Calculated properties

[DFT-HSE06] HfTiBi (Pnma), (100) surface plane, slab thickness = 10.9 Å: work function = 3.0 eV
[r2SCAN+rVV10] 2H-WSe2 (P63/mmc), Co substituting for W, 1 in 8: lattice constant a = 3.319 Å, lattice constant c = 13.09 Å, mean distance from the doped site to its 6 nearest neighbours = 2.475 Å, change in volume per atom = 0.191 %
[DFT-HSE06] chalcopyrite zinc silicon diphosphide, Ru at the Si position, x_Ru = 10%: calculated widest gap near the Fermi level = 1.415 eV, calculated gap between filled and empty levels = 1.415 eV; vs experiment: undoped ZnSiP2 (chalcopyrite, I-42d): band gap = 2.07 eV (pseudodirect)
[v2-sregTM] W2Fe3Si (P6_3/mmc), Hf at the W position, x_Hf = 8.33%: density of states within about 0.4 eV of the Fermi level = 0.870 states/eV per atom, spin polarisation near the Fermi level = -23.79 %, net spin moment of the cell = 29.45 μB, largest spin moment on one atom = 1.628 μB
[DFT-PBEsol] CoNi3Ag2Al6 (I4mm): density of states within about 0.4 eV of the Fermi level = 0.426 states/eV per atom, shear modulus (Hill average) = 57.92 GPa, Young's modulus (Hill average) = 153.4 GPa, highest zone-centre vibration of the computed cell = 356.3 cm⁻¹, energy of mixing from Co2AgAl3 and Ni2AgAl3 in the P4/mmm structure = 6.465 meV/atom, Poisson's ratio (Hill average) = 0.324
[TM] CaAgSb (Pnma): calculated band gap = 0.0 eV
[rev-vdW-DF2] Hf2TaTe6 (C2/m): energy of formation = -0.6 eV/atom
[MS1] Ir3Rh (Pm-3m), (111) surface plane, slab thickness = 17.6 Å (remark: doubtful: it includes the strain energy of another functional's geometry): surface energy = 2.6 J/m2
[DFT-PBEsol] Hf4CuP (P4/mcc), (101) surface plane, slab thickness = 8.1 Å: surface energy = 2.0 J/m2
[HISS] Ge8SiC (Imm2): density of states within about 0.4 eV of the Fermi level = 0.012 states/eV per atom
[HISS] CdHg4SSe4 (I-4m2), (100) surface plane, slab thickness = 6.4 Å: calculated smallest direct gap = 1.838 eV
[DFT-r2SCAN] SrIrIn6 (Pmma), neutral Sr-on-In antisite (site 1 of 5), 32-atom cell: density of states within about 0.4 eV of the Fermi level = 0.311 states/eV per atom
[DFT-HSE06] Mn8N (Fm-3m): largest spin moment on one atom = 4.053 μB
[WC] ReSSe (I-4m2), Br at the S position, 1 of 8 replaced (remark: doubtful: the moment doesn't fit the electron count, so bands are partly filled on this k-mesh): calculated widest gap near the Fermi level = 0.261 eV, calculated gap between filled and empty levels = 0.000 eV; vs experiment: undoped ReSSe (alloy, P-1): optical gap = 1.39 eV (exciton peak in optical absorption)
[SCAN] β-indium(II) selenide: calculated widest gap near the Fermi level = 0.742 eV, calculated gap between filled and empty levels = 0.742 eV; vs experiment: band gap = 1.34 eV (as the energy of the lowest free exciton, at 17 K, by optical absorption, on a single crystal)
[DFT-HSE06] Ga3AlAs2Sb2 (Amm2), Ge at the As position (next to 2 Al and 2 Ga), x_Ge = 25%: calculated widest gap near the Fermi level = 0.427 eV, calculated gap between filled and empty levels = 0.000 eV